{"formula": "CdMgSSe", "sg": "No. 25", "xc": "DFT (LDA)", "shear modulus (Hill average) [GPa]": 16.97, "Young's modulus (Hill average) [GPa]": 46.45, "Poisson's ratio (Hill average)": 0.368, "longitudinal speed of sound in a polycrystal [km/s]": 4.415, "transverse speed of sound in a polycrystal [km/s]": 2.015}
{"formula": "FePdNi6", "sg": "No. 123", "xc": "EAM (force field)", "shear modulus (Hill average) [GPa]": 66.23, "Young's modulus (Hill average) [GPa]": 174.4, "elastic constant C11 [GPa]": 209.4, "elastic constant C12 [GPa]": 133.8, "elastic constant C13 [GPa]": 136.5, "elastic constant C33 [GPa]": 196.0}
{"formula": "BaSrPb2O6", "sg": "No. 225", "xc": "DFT (LDA)", "remark": "doubtful", "shear modulus (Hill average) [GPa]": 69.00, "Young's modulus (Hill average) [GPa]": 176.2, "elastic constant C11 [GPa]": 258.6, "elastic constant C12 [GPa]": 67.79, "elastic constant C44 [GPa]": 55.41, "Poisson's ratio (Hill average)": 0.277}
{"formula": "Cs3P", "sg": "No. 225", "case": "2 GPa", "xc": "DFT (LDA)", "shear modulus (Hill average) [GPa]": 8.38, "Young's modulus (Hill average) [GPa]": 23.01, "elastic constant C11 [GPa]": 31.40, "elastic constant C12 [GPa]": 29.28, "elastic constant C44 [GPa]": 23.12}
{"formula": "rock salt ScS", "xc": "PET-OMat-S (machine-learned potential)", "shear modulus (Hill average) [GPa]": 39.81, "Young's modulus (Hill average) [GPa]": 105.1, "elastic constant C11 [GPa]": 219.5, "elastic constant C12 [GPa]": 36.29, "elastic constant C44 [GPa]": 21.01, "Poisson's ratio (Hill average)": 0.320}
{"formula": "Ta2NbN3", "sg": "P-6", "xc": "MACE-MPA-0 (machine-learned potential)", "shear modulus (Hill average) [GPa]": 99.38, "Young's modulus (Hill average) [GPa]": 273.1, "elastic constant C11 [GPa]": 485.7, "elastic constant C12 [GPa]": 319.4, "elastic constant C13 [GPa]": 266.4, "elastic constant C33 [GPa]": 581.6}
{"formula": "rutile TiO2", "sg": "P42/mnm", "experimental value": "shear modulus = 111.6 GPa (Hill average of measured elastic constants), Young's modulus = 282 GPa (rutile, polycrystal, 298 K)", "xc": "SevenNet-0 (machine-learned potential)", "shear modulus (Hill average) [GPa]": 93.03, "Young's modulus (Hill average) [GPa]": 242.5, "energy relative to the C2/m structure [meV/atom]": 41.30}
{"formula": "HfIr3Rh3As4", "sg": "No. 38", "xc": "MACE-MPA-0 (machine-learned potential)", "shear modulus (Hill average) [GPa]": 29.93, "Young's modulus (Hill average) [GPa]": 85.74}
{"formula": "wurtzite MgO", "experimental value": "MgO (Fm-3m): shear modulus = 131 GPa, Young's modulus = 310 GPa (ceramic, 298 K)", "xc": "PET-OMAD-S (machine-learned potential)", "shear modulus (Hill average) [GPa]": 41.48, "Young's modulus (Hill average) [GPa]": 111.1, "energy relative to the rocksalt structure [meV/atom]": 118.9}
{"formula": "Ag9InSn2", "sg": "No. 187", "xc": "PET-OMat-S (machine-learned potential)", "shear modulus (Hill average) [GPa]": 12.11, "Young's modulus (Hill average) [GPa]": 34.39, "elastic constant C11 [GPa]": 88.56, "elastic constant C12 [GPa]": 74.72, "elastic constant C13 [GPa]": 46.41, "elastic constant C33 [GPa]": 127.3}
{"formula": "CoAg", "sg": "Cmmm", "xc": "EAM (force field)", "shear modulus (Hill average) [GPa]": 43.01, "Young's modulus (Hill average) [GPa]": 117.0, "Poisson's ratio (Hill average)": 0.360, "longitudinal speed of sound in a polycrystal [km/s]": 4.503, "transverse speed of sound in a polycrystal [km/s]": 2.105, "elastic Debye temperature [K]": 290.9}
{"formula": "cubic BaSi2", "sg": "P4132", "xc": "DFT-PBEsol", "shear modulus (Hill average) [GPa]": 35.18, "Young's modulus (Hill average) [GPa]": 87.77, "elastic constant C11 [GPa]": 89.37, "elastic constant C12 [GPa]": 42.15, "elastic constant C44 [GPa]": 45.97, "Poisson's ratio (Hill average)": 0.247}
{"formula": "NbW2VSi5", "sg": "Cm", "xc": "PET-OMat-S (machine-learned potential)", "shear modulus (Hill average) [GPa]": 109.3, "Young's modulus (Hill average) [GPa]": 276.0, "Poisson's ratio (Hill average)": 0.263, "longitudinal speed of sound in a polycrystal [km/s]": 6.333, "transverse speed of sound in a polycrystal [km/s]": 3.591, "elastic Debye temperature [K]": 490.9}
{"formula": "KYF4", "sg": "No. 166", "xc": "SevenNet-0 (machine-learned potential)", "shear modulus (Hill average) [GPa]": 26.43, "Young's modulus (Hill average) [GPa]": 67.64, "elastic constant C11 [GPa]": 96.94, "elastic constant C12 [GPa]": 45.09, "elastic constant C13 [GPa]": 26.68, "elastic constant C33 [GPa]": 77.21}
{"formula": "Li3Bi", "sg": "No. 194", "xc": "DFT (LDA)", "shear modulus (Hill average) [GPa]": 23.76, "Young's modulus (Hill average) [GPa]": 56.02, "elastic constant C11 [GPa]": 74.40, "elastic constant C12 [GPa]": 16.43, "elastic constant C13 [GPa]": 1.85}
{"formula": "Sn2PbSi5", "sg": "No. 111", "xc": "DFT (LDA)", "remark": "doubtful: differences from other cells or methods may come from unequal k-meshes, smearings or other settings", "shear modulus (Hill average) [GPa]": 44.89, "Young's modulus (Hill average) [GPa]": 110.9, "elastic constant C11 [GPa]": 113.5, "elastic constant C12 [GPa]": 47.37, "elastic constant C13 [GPa]": 48.17, "elastic constant C33 [GPa]": 113.9}
{"formula": "Zn2SeTe", "sg": "R3m", "xc": "Stillinger-Weber (force field)", "shear modulus (Hill average) [GPa]": 32.73, "Young's modulus (Hill average) [GPa]": 86.15, "elastic constant C11 [GPa]": 133.8, "elastic constant C12 [GPa]": 61.84, "elastic constant C13 [GPa]": 49.13, "elastic constant C33 [GPa]": 118.8}
{"formula": "beta-tin Si", "sg": "No. 141", "experimental value": "Si (Fd-3m): shear modulus = 66.6 GPa (isotropic aggregate from single-crystal elastic constants), Young's modulus = 160 GPa (298 K), longitudinal speed of sound = 8.97 km/s, transverse speed of sound = 5.33 km/s; Si (cubic, Fd-3m): Poisson's ratio = 0.28", "xc": "PET-OMAD-S (machine-learned potential)", "shear modulus (Hill average) [GPa]": 46.27, "Young's modulus (Hill average) [GPa]": 122.0, "energy relative to the Cmcm structure [meV/atom]": 93.67, "Poisson's ratio (Hill average)": 0.318, "longitudinal speed of sound in a polycrystal [km/s]": 7.476, "transverse speed of sound in a polycrystal [km/s]": 3.863}
{"formula": "SrSnTi2O6", "sg": "No. 123", "xc": "DFT-PBEsol", "shear modulus (Hill average) [GPa]": 104.2, "Young's modulus (Hill average) [GPa]": 264.0, "elastic constant C11 [GPa]": 333.7, "elastic constant C12 [GPa]": 115.5, "elastic constant C13 [GPa]": 116.2}
{"formula": "CoGaAl", "sg": "No. 216", "xc": "SevenNet-l3i5 (machine-learned potential)", "shear modulus (Hill average) [GPa]": 26.93, "Young's modulus (Hill average) [GPa]": 74.47, "elastic constant C11 [GPa]": 136.9, "elastic constant C12 [GPa]": 90.12, "elastic constant C44 [GPa]": 29.58, "Poisson's ratio (Hill average)": 0.383}
{"formula": "B2Al3As4Sb", "sg": "No. 8", "xc": "PET-OMat-S+D3(BJ) (machine-learned potential)", "shear modulus (Hill average) [GPa]": 35.20, "Young's modulus (Hill average) [GPa]": 92.01, "Poisson's ratio (Hill average)": 0.307, "Vickers hardness (empirical estimate) [GPa]": 5.315, "longitudinal speed of sound in a polycrystal [km/s]": 5.396, "transverse speed of sound in a polycrystal [km/s]": 2.847}
{"formula": "Pd3Co3GeSi2", "sg": "No. 174", "xc": "MACE-MPA-0 (machine-learned potential)", "shear modulus (Hill average) [GPa]": 69.45, "Young's modulus (Hill average) [GPa]": 184.1, "elastic constant C11 [GPa]": 253.3, "elastic constant C12 [GPa]": 122.7, "elastic constant C13 [GPa]": 146.7, "elastic constant C33 [GPa]": 241.8}
{"formula": "Ru4Pb3Si", "sg": "R3", "xc": "PET-MAD-S 1.6 (machine-learned potential)", "shear modulus (Hill average) [GPa]": 41.88, "Young's modulus (Hill average) [GPa]": 111.9, "elastic constant C11 [GPa]": 179.0, "elastic constant C12 [GPa]": 99.19, "elastic constant C13 [GPa]": 60.27, "elastic constant C33 [GPa]": 225.1}
{"formula": "RbFe2O6", "sg": "Fd-3m", "xc": "PET-OMat-S (machine-learned potential)", "shear modulus (Hill average) [GPa]": 49.21, "Young's modulus (Hill average) [GPa]": 120.0, "elastic constant C11 [GPa]": 133.8, "elastic constant C12 [GPa]": 39.72, "elastic constant C44 [GPa]": 50.69, "Poisson's ratio (Hill average)": 0.219}